First-principles data

| formula | space group | case | functional | remark | result | expt. |
|---|---|---|---|---|---|---|
| C3HB2N2 | P-3m1, #164 | - | r²SCAN+rVV10 | - | shear modulus 102 GPa; E 247 GPa | - |
| MgCaSbBr | P63mc, #186 | - | DFT-HSE06 | - | hole Fermi surface complexity factor (HSE06) 1.9; HSE06 hole effective mass along the lightest direction 0.29 m0; largest eigenvalue of the HSE06 hole effective mass tensor 4.75 m0; minimum same-k energy spacing between the topmost valence band and the next near the valence band maximum in HSE06 0.00 eV; assured p-type complexity factor at the HSE06 level 1.9; assured valence-band density of states effective mass at the HSE06 level 0.64 m0 | - |
| Ti15AlO32 | C2, #5 | - | r²SCAN+U | - | volume per atom 11.4 Å3/atom | - |
| TaIrO4 | I41md, #109 | - | DFT-HSE06 | - | calculated band gap 2.52 eV | - |
| WCrSi | I4/mmm | - | DFT-PBEsol | - | volume per atom 14.2 Å3/atom | - |
| wolframite WNiO4 | - | - | DFT-r2SCAN | - | compression modulus 175 GPa | bulk modulus = 137 GPa (monoclinic wolframite, powder, high-pressure synchrotron XRD) |
| ScY3O6 | R-3, #148 | - | DFT-r2SCAN | - | calculated band gap 5.20 eV | - |
| CrSn2O12P2 | P21/c, #14 | - | DFT-HSE06 | - | calculated lowest direct bandgap 3.62 eV; calculated Eg (with SOC) 3.62 eV | - |
| K2Hf3Pd9As3P4 | P21/m | - | r²SCAN+rVV10 | - | compression modulus 118 GPa | - |
| Ga5NaS8 | P-4, #81 | - | r²SCAN+rVV10 | - | ρ_calc 3.45 g/cc; energy relative to competing phases 69 meV/atom; atomisation energy per atom 3.77 eV atom⁻¹ | - |
| Sr2La4Cu4O13 | Cmmm | - | DFT-r2SCAN | - | volume per atom 13.0 Å3/atom | - |
| CaWN2 | P63/mmc | (10-13) surface | r²SCAN+rVV10 | - | E_surf 2.26 J/m² | - |
| W6ThS8 | R-3, #148 | - | DFT-r2SCAN | - | shear modulus 60 GPa; E 153 GPa | - |
| ordered InAs0.75P0.25 | P-43m, #215 | - | r²SCAN+rVV10 | - | formation energy from the elements -0.35 eV atom⁻¹ | - |
| Mn3Gd4O12 | P-1, #2 | - | DFT-r2SCAN | - | magnetization M 0.00 μB per atom | - |
| Co4Ti3Sb3 | Imm2, #44 | (010) facet | DFT-r2SCAN | - | E_surf 1.40 J/m² | - |
| InZn8Mg3Te12 | P1, #1 | - | HSEsol | - | volume per atom 29.8 Å3/atom | - |
| CuBaO2 | P42/mmc, #131 | - | r²SCAN+U | - | formation energy from the elements -1.88 eV atom⁻¹ | - |
| AlLiSiTe4 | I-4, #82 | - | DFT-HSE06 | - | calculated lowest direct bandgap 2.63 eV; calculated Eg (with SOC) 1.71 eV | - |
| Pb3Sr5F | I4/mcm, #140 | - | DFT-r2SCAN | - | elongation of the crystal's equilibrium form 1; Wulff shape flatness 1.03; surface area fraction of the dominant form on the equilibrium crystal shape 50 %; area-weighted mean surface energy from the Wulff construction 0.56 J/m²; 5 nm particle formation energy -1.164 eV atom⁻¹; sphericity of the equilibrium crystal shape 0.94 | - |
| ordered ZnSnAs0.5P1.5 | C2, #5 | - | r²SCANh | - | calculated band gap 1.52 eV | - |
| Ti3Ac2O9 | P-3m1, #164 | (11-21) facet | DFT-r2SCAN | - | ionization potential 6.42 eV | - |
| TlHo2As3O12 | Fddd, #70 | (130) facet | band alignment in G0W0 (on r²SCAN's bands) | 4f levels left out | IP (G0W0) 9.71 eV; G0W0 electron affinity of the most stable surface 4.83 eV | - |
| Ni4Pd2In2N | I4/mmm | (100) surface, no spin | DFT-r2SCAN | - | workfunction 4.64 eV | - |
| Lu2O5C | Cmcm, #63 | - | DFT-r2SCAN | - | ρ_calc 7.98 g/cc; energy relative to competing phases -6 meV/atom; atomisation energy per atom 6.81 eV atom⁻¹ | - |
| AgPrSe2 | P21/c, #14 | - | DFT-r2SCAN | - | volume per atom 25.0 Å3/atom | - |
| Mn2FeNbO6 | R3 | - | r²SCAN+U+rVV10 | - | magnetization M 0.00 μB per atom | - |
| CrFeLi2O4 | Imma, #74 | - | r²SCAN+U | - | formation energy from the elements -2.17 eV atom⁻¹ | - |
| α-WB | I41/amd | - | DFT-PBEsol | - | magnetization M 0.00 μB per atom | - |
| Mn4Lu4B13C3 | Pm, #6 | (10-2) facet | DFT-r2SCAN | - | E_surf 2.57 J/m² | - |
| GdI2 | P-3m1, #164 | - | r²SCAN+rVV10 | - | volume per atom 37.0 Å3/atom | - |
| Ce2Mo3O12 | P-421m | - | DFT-HSE06 | - | calculated band gap 2.70 eV | - |